Calculated properties

wurtzite zinc oxide by r2SCAN -> average volume per atom 11.9 Å^3/atom [expt.: volume 11.90 Å³/atom (298 K, diffraction)]
WMo3S4Se4 in P3m1 by r²SCAN+rVV10 -> conduction-band effective mass 0.59 m0
BaSrTi2O6 in Imm2 by HSE06 -> calculated Eg^dir 3.587 eV [expt.: BaSrTi2O6 (alloy, Pm-3m): smallest direct gap 3.96 eV (film, optical transmittance)]
MgCd2SnO4 in Amm2, +2% uniaxial strain along [010] by optB86b-vdW -> hole conductivity effective mass (directional harmonic mean) 0.709 m0
Mo4S3Se5 in Pm, +1% uniaxial strain along [100] by PBE+D3(BJ) -> calculated Eg^dir 1.176 eV
Sr2HfNbO6 in P4/mmm, on the lattice of Sr2TiNbO6 by PBEsol -> mean NN distance 2.132 Å, mean bond length between the Hf site and its 6 nearest neighbours 1.991 Å
Hf3Nb2C5 in I4/mmm by PET-MAD-S 1.6 (machine-learned potential) -> formation enthalpy -0.96 eV atom⁻¹
rock-salt barium sulfide in Fm-3m by AM05 -> average volume per atom 32.4 Å^3/atom [expt.: volume 32.58 Å³/atom (diffraction)]
Ru2TiAl3 in Pmmm by PBE -> electronic DOS in a window of about ±0.4 eV centered on the Fermi energy 0.582 states/eV per atom
MgCdAl4O8 in F-43m, on the lattice of MgZnAl4O8 by PBEsol -> conduction-band effective mass 0.36 m0
LiGaO2 (lithium gallate) in P4/mmm by LDA -> conduction-band effective mass 0.21 m0
EuLuCuS3 in Cmcm by PBE+U -> largest atomic spin magnetic moment 6.730 Bohr magnetons
Zr2CN in R-3m by LDA -> electronic DOS in a window of about ±0.2 eV centered on the Fermi energy 0.261 states/eV per atom, ⟨vF⟩ 7.970 10⁵ m/s
Ga2BP3 in Imm2, at 5 GPa by r2SCAN -> calculated Eg^dir 1.360 eV
PbO (lead(II) oxide), atomically thin sheet, +3% uniaxial strain in its plane, at right angles to a shortest lattice vector by HSE06 -> ionization potential 5.16 eV
Pb2MgH6 in I4/mmm by PBEsol -> electronic DOS g(EF) 0.075 states/eV per atom